orthorhombic AlCsSeTe [Fmmm, no. 69], -1.5% uniaxial strain parallel to [010] / DFT (PBE) / cell volume per atom: 35 Å^3/atom
rhombohedral NbLi₂SbO₆ [R3, no. 146], in the unit cell of Li₂NbBiO₆ / PW91 (remark: doubtful) / me*: 0.81 m_0
cubic Mn₂ReSi [Fm-3m, no. 225] / DFT (PBEsol) / Poisson's ratio from the Hill-averaged bulk and shear moduli: 0.334 / vL (polycrystal): 6.323 km s⁻¹ / aggregate shear-wave velocity VS: 3.159 km s⁻¹ / Debye temperature derived from elastic moduli: 466.1 K
Ge2Bi2Te5 [Cm] / DFT (PBE) / cell volume per atom: 34 Å^3/atom
HfTaFe4 [P63mc], +1.5% biaxial strain in the (0001) plane / DFT (PBE) / electronic density of states near the Fermi level (within about 0.4 eV): 1.084 states/eV per atom / degree of spin polarisation around EF: -10.20 % / largest single-site spin moment (m_max): 1.818 Bohr magnetons / mean in-plane normal stress in the tension-positive convention: 4.317 GPa
rhombohedral Co₂RhIr [R-3m, no. 166] / revTPSS / magnetization M: 1.0 μB/atom
Ti2W2Cu [Cm] / MACE-MPA-0 (machine-learned potential) / ΔEf: 0.1 eV per atom
hexagonal MoTe₂, (0001) biaxial strain, ε = +2% / rev-vdW-DF2 / cell volume per atom: 26 Å^3/atom; vs measured: unstrained MoTe2 (P63/mmc): volume 24.96 Å³/atom (diffraction)
monoclinic Cd₂Pb₃Se₅ [C2/m, no. 12], under biaxial strain of +2% in the (001) plane, other dimensions fixed / DFT (PBEsol) / strain energy Es: 8.114 meV/atom / mean in-plane normal stress in the tension-positive convention: 2.511 GPa
tetragonal Li₈O₃S [P-42m, no. 111] / MACE-MPA-0 (machine-learned potential) / wavenumber of the lowest-lying optical phonon at the Brillouin zone centre (negative if imaginary): -143.0 cm⁻¹
orthorhombic VTaO₅ [Pmm2, no. 25], shear strain of +1.5% between the [010] and [001] directions / DFT-LDA / harmonic average of the effective mass of holes over crystal directions: 2.309 m_0
orthorhombic PbSc₂S₄ [Pnma, no. 62], +3% uniaxial strain parallel to [001] / DFT (PBE) / strain energy Es: 5.100 meV/atom / σ (uniaxial, tension positive): 2.552 GPa